First-principles data

| formula | space group | case | expt. | method | remark | result |
|---|---|---|---|---|---|---|
| Mo₈O₂₁ | R-3m | - | - | r2SCAN+U | - | theoretical band gap 0.77 eV |
| Cr3Si-type V₃Pt | - | - | band gap 0 eV (a metal, no gap) | r2SCAN meta-GGA | - | theoretical band gap 0.00 eV |
| Ti₃Co₂₀B₆ | Fm-3m | (100) facet | - | r2SCAN meta-GGA | - | surface energy 2.81 J/m² |
| TaNb₃N₄ | P-6m2 | - | - | r2SCAN meta-GGA | - | shear modulus 236 GPa; Young's modulus 575 GPa |
| YMgTiN₃ | C2/c | - | - | the learned potential PET-MAD, at its own relaxed structure and not DFT's | - | volume in a learned potential, at its own relaxed structure 11.89 Å³ per atom; formation energy in a learned potential, at its own relaxed structures -1.560 eV per atom; energy above rivals in a learned potential, at its own relaxed structures 151 meV per atom |
| MnInAl₂ | P4/nmm | - | - | r2SCAN meta-GGA | - | volume 17.3 Å³ per atom |
| Fe2Ru3RhSn2 | Pn-3m | - | - | r2SCAN meta-GGA | - | volume 14.8 Å³ per atom |
| Au2SbO3 | P-31m | - | - | r2SCAN+rVV10 | - | theoretical band gap 0.00 eV |
| Ca2Bi2SiO4(PO4)2 | P1 | - | - | r2SCAN+rVV10 | - | net moment 0.00 μB per atom |
| KLi₃Ti₂F₁₂ | P312 | - | - | r2SCAN meta-GGA | - | theoretical band gap 4.64 eV |
| molybdenum(II) bromide | P2₁/c | - | - | a test of r2SCAN+U+rVV10's magnetic order (no splitting calculated) | not an altermagnet | mean altermagnetic splitting in HSE06 0.000 eV |
| potassium tetraselenoantimonate | R3c | (01-12) facet | - | r2SCAN+rVV10 | - | surface energy 0.38 J/m² |
| Cr₃SiTe₃ | R-3m | - | - | r2SCAN meta-GGA | - | largest atomic moment 3.37 μB; magnetisation 0.25 T; size of the spin polarisation at Fermi level 27 %; lead of parallel spins over the best other order -60 meV per magnetic atom |
| ScGa₂N₃ | Pnma | - | - | r2SCAN meta-GGA | - | energy of formation -0.90 eV per atom |
| ErHfZnSi₂ | C2/m | - | - | r2SCAN meta-GGA | - | volume 18.0 Å³ per atom |
| MoH₂F₈ | P1 | - | - | r2SCAN+rVV10 | - | shear modulus 6 GPa; Young's modulus 15 GPa |